[PBEsol] tetragonal NiZrSi2 in P4mm: V/N = 14.6 Å3/atom
[PBEsol] In7N3Sb4 in R3, at 6 GPa: V/N = 22.5 Å3/atom
[PBEsol] orthorhombic NbTaSi in Fmmm: V/N = 15.9 Å3/atom
[HSE06] cubic SnCu4Ca in F-43m: V/N = 16.0 Å3/atom
[SevenNet-0 (machine-learned potential)] cubic Ba4O3F in Pm-3m: V/N = 22.8 Å3/atom
[r2SCAN] rhombohedral Ga3Sc4N7 in R-3m: V/N = 10.5 Å3/atom
[r2SCAN] tetragonal CdSiN2 in I-42d, -1.5% (001) biaxial strain: V/N = 11.7 Å3/atom
[HSEsol] BaPtSn in P-6m2: V/N = 28.7 Å3/atom
[PET-MAD-S 1.6 (machine-learned potential)] orthorhombic SnAl3Ta2 in Fmmm: V/N = 21.5 Å3/atom
[r2SCAN+rVV10] triclinic Al2BeTe3Se in P1: V/N = 27.0 Å3/atom
[r2SCAN] InGaAl2P4 in P-42m, +0.8% uniaxial strain along [001]: V/N = 21.7 Å3/atom
[MACE-MPA-0 (machine-learned potential)] layered antiperovskite Li7O2Br3 in I4/mmm: V/N = 14.5 Å3/atom [experimental value: volume = 14.66 Å³/atom (diffraction)]
[r2SCAN] hexagonal Co2NiSiGe in P-6m2, P = 6 GPa: V/N = 11.7 Å3/atom
[OFR2] ThCr2Si2-type Rh2SrAs2, uniaxial [001] strain of +1.2%: V/N = 19.6 Å3/atom
[LDA] monoclinic CdGe2Br6 in C2/m: V/N = 27.4 Å3/atom
[PBEsol] tetragonal Mo2W2Ta in I4/mmm: V/N = 15.9 Å3/atom
[r2SCAN] InGa2AlSb4 in Amm2, -2% biaxial strain in the (100) plane: V/N = 29.7 Å3/atom
[HSE06] LiZn2GaMg in I-4m2: V/N = 19.4 Å3/atom
[LAK] hexagonal MgPd2Hf in P6_3/mmc: V/N = 18.3 Å3/atom
[GFN1-xTB (tight binding)] rhombohedral ordered In0.2Ga0.8P in R3m, uniaxial [0001] strain of -1%: V/N = 22.9 Å3/atom
[r2SCAN] triclinic ScLu3La4O12 in P-1: V/N = 14.3 Å3/atom
[r2SCAN] CaMgScWO6 in Cm: V/N = 11.6 Å3/atom
[LAK] A15 SnZr3: V/N = 23.5 Å3/atom [experimental value: volume = 22.31 Å³/atom (diffraction)]
[r2SCAN+rVV10] trigonal ordered AlAs0.5Sb0.5 in P3m1, +0.5% (0001) biaxial strain: V/N = 26.1 Å3/atom
[PET-OMat-S (machine-learned potential)] Co4Ni in I4/m: V/N = 10.8 Å3/atom
[AM05] AgAlS2 in P3m1: V/N = 17.9 Å3/atom [experimental value: volume = 18.14 Å³/atom (diffraction)]
[LAK] tetragonal PtSr2H4 in I4/mmm: V/N = 15.3 Å3/atom
[LDA] tetragonal Al2Co3Cd in P4/mmm: V/N = 11.9 Å3/atom
[HSE06] orthorhombic KRb2CsI4 in Cmmm: V/N = 52.0 Å3/atom
[PET-OMAD-S (machine-learned potential)] orthorhombic CoMn in Pmma: V/N = 10.0 Å3/atom
[PET-OMAD-S (machine-learned potential)] trigonal Al2Ga3BAs6 in P3m1, +0.8% (0001) biaxial strain: V/N = 21.5 Å3/atom
[r2SCAN] Cu2ZnGeTe4 in I-42m, -3% uniaxial strain along [110]: V/N = 26.8 Å3/atom